Calculated properties

| compound | space group | observed | method | remark | E_f [eV atom⁻¹] |
|---|---|---|---|---|---|
| alpha-zinc phosphide | - | formation enthalpy -160 kJ/mol (298 K, thermochemical tables) | DFT (r2SCAN) | - | -0.27 |
| AgInGa2 | No. 12 | - | PET-OMAD-S (machine-learned potential) | - | 0.04 |
| TiMnSi2 | No. 4 | - | DFT (r2SCAN) | doubtful: it includes the strain energy of another functional's geometry | -0.33 |
| TiPtSi2 | No. 51 | - | DFT (r2SCAN) | - | -0.59 |
| MnFe2Pt4Ni5 | No. 25 | - | DFT-PBE | doubtful: it includes the strain energy of another functional's geometry | -0.16 |
| TiTaSi4 | No. 51 | - | SevenNet-0 (machine-learned potential) | - | -0.51 |
| Sb2AlP2As | No. 119 | - | DFT-PBEsol | - | 0.10 |
| Ba2TiTaO6 | P4/mmm | - | revPBE | doubtful: it includes the strain energy of another functional's geometry | -2.85 |
| LiLu4GaS8 | No. 216 | - | PET-OMat-S (machine-learned potential) | - | -1.73 |
| SiO2 | C2 | SiO2 (α-tridymite): formation enthalpy -909.06 kJ/mol (298 K) | MACE-MPA-0 (machine-learned potential) | - | -2.94 |
| CdGa2S4 (cadmium thiogallate) | No. 227 | - | DFT (LDA) | - | -0.72 |
| In4GaAlN6 | No. 156 | - | DFT-PBEsol | - | -0.26 |